Mg3Ag4In (space group R-3m) (-0.5% (0001) biaxial strain) was studied in revTPSS, where its mean density of states in a window of roughly ±0.2 eV centred on E_F equals 0.252 states/eV per atom.
Cd3ZnO4 (space group P-1) (C2/m order) was studied in DFT (PBE), where its average volume per atom equals 13 A^3/atom.
Within HSE06@PBE, SnSi3 (space group P-4m2) is found to have a theoretical minimum direct band gap of 1.004 eV.
Within PET-MAD-S 1.6 (machine-learned potential), C54 TiSi2 (under 6 GPa pressure) is found to have a lowest Γ-point phonon frequency excluding acoustic modes (imaginary reported as negative) of 205.2 cm-1.
rock-salt CrN was studied in DFT (r2SCAN) (remark: not the ground state; doubtful), where its average volume per atom equals 9 A^3/atom. Experimentally, it has a volume of 8.92 Å³/atom (diffraction).
Sr2BiNbO6 (space group P4/mmm) was studied in SevenNet-0 (machine-learned potential) (remark: without LO-TO splitting), where its highest phonon wavenumber at q = 0 (without LO–TO splitting) equals 699 cm-1.
Ga7AlP2As6 (space group R3) was studied in r2SCAN+D3(BJ) (remark: doubtful: the gap is so narrow that the bands may be crossed or inverted), where its theoretical minimum direct band gap equals 0.018 eV.
Within revPBE, CdZnO2 (space group P3m1) (+1.5% biaxial strain in the (0001) plane) is found to have an average volume per atom of 15 A^3/atom.
Within DFT (PBE), GaAlO3 (space group R32) is found to have an enthalpy of formation of -2.4 eV per atom.
Within MACE-MPA-0 (machine-learned potential), LaFeO3 (space group R-3c) (started as R-3c) is found to have an average volume per atom of 13 A^3/atom. Experimentally, LaFeO3 (Pnma) has a volume of 12.14 Å³/atom (275 K, diffraction).
Within DFT (PBEsol), CdHgSe2 (space group P3m1) is found to have a lowest Γ-point phonon frequency excluding acoustic modes (imaginary reported as negative) of 25.74 cm-1.
HfZrNbN3 (space group P3m1) was studied in PW91, where its mean density of states in a window of roughly ±0.2 eV centred on E_F equals 0.361 states/eV per atom.
Within DFT (PBE), Ti2CrN3 (space group C2/m) (remark: doubtful: it includes the strain energy of another functional's geometry) is found to have an enthalpy of formation of -1.3 eV per atom.
InGaNAs (space group P3m1) was studied in MACE-MPA-0 (machine-learned potential), where its second-order elastic constant C44 equals 25.96 GPa, its ν (Hill average) equals 0.345, its longitudinal sound velocity v_l (polycrystalline) equals 4.421 km s⁻¹, its transverse acoustic velocity v_T in polycrystalline form equals 2.151 km s⁻¹ and its θ_D from elastic constants equals 266.1 K.
Within GFN1-xTB (tight binding), C (space group R-3m) (remark: without LO-TO splitting) is found to have a highest phonon wavenumber at q = 0 (without LO–TO splitting) of 1516 cm-1. When C (diamond, Fd-3m) is measured, the highest zone-centre phonon is 1332 cm⁻¹ (single crystal, Raman).
Within PBE+U, Pd2CoF6 (space group P42/mnm) is found to have an enthalpy of formation of -1.7 eV per atom.
bcc Cu (under 9 GPa pressure) was studied in SevenNet-l3i5 (machine-learned potential), where its average volume per atom equals 11 A^3/atom. In experiments on Cu (Fm-3m) at ambient pressure, the volume is 11.58 Å³/atom (diffraction).
Within DFT (PBEsol), SnGeS3Se (space group P1) (+3% (001) biaxial strain) is found to have an electron band mass of 0.31 m_e.
Within rigid-ion Morse (force field), GeSi3O8 (space group C2) (-1.5% (001) biaxial strain) is found to have an average volume per atom of 14 A^3/atom.
Mg3Y2As4 (space group P-43m) ((001) in-plane biaxial strain of +1.5%, no out-of-plane cell relaxation) was studied in HSE06@PBE, where its theoretical E_gap equals 2.0 eV.
Within DFT (PBEsol), Ge3Sn (space group P3m1) (remark: without LO-TO splitting) is found to have a highest phonon wavenumber at q = 0 (without LO–TO splitting) of 264 cm-1.
orthorhombic PbF2 was studied in DFT-LDA, where its average volume per atom equals 15 A^3/atom. In experiments on it, the volume is 15.91 Å³/atom (diffraction).
Within DFT (PBEsol), WTi3O8 (space group Cmmm) is found to have a highest spin magnetic moment among all atomic sites of 0.062 μB.
SnS2 (space group I-42d) was studied in PBE+D3(BJ), where its K_0 equals 20 GPa. In experiments on SnS2 (berndtite, P-3m1), the bulk modulus is 29 GPa (single crystal, isothermal, linear P-V fit to 5 GPa, static compression).
La2SSe2 (space group P-6m2) (-0.5% (10-10) biaxial strain) was studied in HSE06@PBE, where its theoretical E_gap equals 2.2 eV.
In (space group Pm-3m) was studied in PET-OMAD-S (machine-learned potential), where its average volume per atom equals 27 A^3/atom. As measured, In (I4/mmm) has a volume of 25.49 Å³/atom (diffraction).
Within DFT (PBEsol), RuNi (space group P4/mmm) (+3% uniaxial strain along [100]) is found to have a lowest Γ-point phonon frequency excluding acoustic modes (imaginary reported as negative) of 184.8 cm-1.
rock-salt PbSe (space group Fm-3m) (-2% (111) biaxial strain) was studied in DFT (PBEsol), where its average volume per atom equals 29 A^3/atom. Measurements on unstrained PbSe (Fm-3m) find a volume of 28.71 Å³/atom (diffraction).
Within DFT (r2SCAN), a sheet of TiSeTe is found to have a theoretical minimum direct band gap of 0.241 eV.
Within DFT-LDA, MoPt2-type VNi2 (-2% [010] uniaxial strain) is found to have an average volume per atom of 11 A^3/atom. In the lab, unstrained VNi2 (Immm) shows a volume of 11.57 Å³/atom (diffraction).
Within PBE0@PBE, SiO2 (space group P6222) (+1% (0001) biaxial strain) is found to have a theoretical minimum direct band gap of 8.427 eV. Experiment gives unstrained SiO2 (P42/mnm) an optical gap of 8.75 eV (single crystal, 290 K, optical absorption threshold).
Mo3WS8 (space group Imm2) was studied in DFT-LDA, where its enthalpy of formation equals -1.2 eV per atom.